First-principles data

[r²SCAN] In2AlAs3 (P3m1, trigonal): calculated band gap Eg = 0.5 eV
[r²SCAN] hexagonal lithium antimonide (P63/mmc, hexagonal): calculated band gap Eg = 0.8 eV; vs expt.: band gap 1.0 eV (hexagonal, n-type photocathode)
[LDA] InGaS2 (P63mc, hexagonal): calculated band gap Eg = 0.8 eV
[HSEsol] InAlAsSb (P3m1, trigonal), (11-20) surface, 6.5 Å thick film: calculated band gap Eg = 1.2 eV
[LAK] SnSSe (Imma, orthorhombic), (1 1 0) surface, 10.6 Å thick film: calculated band gap Eg = 1.0 eV; vs expt.: SnSSe (alloy, P-3m1): band gap 1.59 eV (nanostructure, diffuse reflectance)
[PBEsol+D3(BJ)-ATM] HgTe (mercuric telluride) (F-43m, cubic): calculated band gap Eg = 0.0 eV; vs expt.: band gap 0.0 eV (zincblende, 298 K, zero-gap, direct)
[HSE06@PBE] w-BN (P63mc), (11-20) surface, 6.4 Å film: calculated band gap Eg = 5.1 eV; vs expt.: bulk BN (hexagonal, P63/mmc): band gap 6.0 eV (direct)
[WC] NaLiZn3Te4 (P-43m, cubic): calculated band gap Eg = 1.2 eV
[revPBE] L12 MnPt3, (1 1 1) surface, 6.7 Å thick film: calculated band gap Eg = 0.0 eV
[GGA-PBEsol] BC8 silicon, (1 1 0) surface, d_slab = 9.3 Å, hydrogen termination: calculated band gap Eg = 0.4 eV; vs expt.: bulk Si (Ia-3): band gap 0.03 eV (far-infrared transmission)
[GGA-PBE] Fe (iron), thin (001)-oriented layer, ~7 Å thick, outermost Fe replaced by Ti: calculated band gap Eg = 0.0 eV
[r²SCAN] ZrO2 (zirconium dioxide) (P42/nmc, tetragonal), (1 0 1) surface, 14.7 Å thick film: calculated band gap Eg = 4.2 eV; vs expt.: bulk ZrO2 (tetragonal, P42/nmc): band gap 5.8 eV
[GGA-PBEsol] pyrochlore La2Ti2O7 (Fd-3m): calculated band gap Eg = 2.9 eV; vs expt.: La2Ti2O7 (P21): optical gap 4.0 eV
[HSE06@PBE] wurtzite aluminium phosphide, (11-20) surface, 9.7 Å thick film: calculated band gap Eg = 2.7 eV; vs expt.: bulk AlP (phase not stated): band gap 2.45 eV (approximate)
[LDA] NaLiTa2O6 (R3): calculated band gap Eg = 3.2 eV
[HSE06] antiperovskite Sr3PbO (Pm-3m, cubic): calculated band gap Eg = 0.2 eV
[GGA-PBE] ZrHfO4 (I-4m2, tetragonal), (1 0 0) surface, 4.0 Å thick film: calculated band gap Eg = 4.5 eV
[PBE0@PBE] InGaAl2N4 (Cm, monoclinic), (0 1 0) surface, 8.1 Å thick film: calculated band gap Eg = 3.2 eV
[r²SCAN] wurtzite gallium(III) arsenide, (10-10) surface, 7.0 Å thick film: calculated band gap Eg = 1.5 eV; vs expt.: bulk GaAs (sphalerite, F-43m): band gap 1.43 eV (at Γ)
[HSE06] MnCrAl2O4Cl4 (Fmm2, orthorhombic): calculated band gap Eg = 1.8 eV
[WC] In2PAs (P-4m2, tetragonal): calculated band gap Eg = 0.0 eV
[HSE06] Hg2Zn3S4Se (R3m), (11-20) surface, 7.9 Å film: calculated band gap Eg = 2.3 eV
[r2SCAN+D3(BJ)] rock-salt AlAs (Fm-3m): calculated band gap Eg = 0.0 eV; vs expt.: AlAs (phase not stated): band gap 2.22 eV (77 K, indirect)
[HSE06] Sc2O3 (scandia) (P-3m1, trigonal), (11-20) surface, 10.1 Å thick film: calculated band gap Eg = 4.4 eV; vs expt.: bulk Sc2O3 (Ia-3): band gap 5.7 eV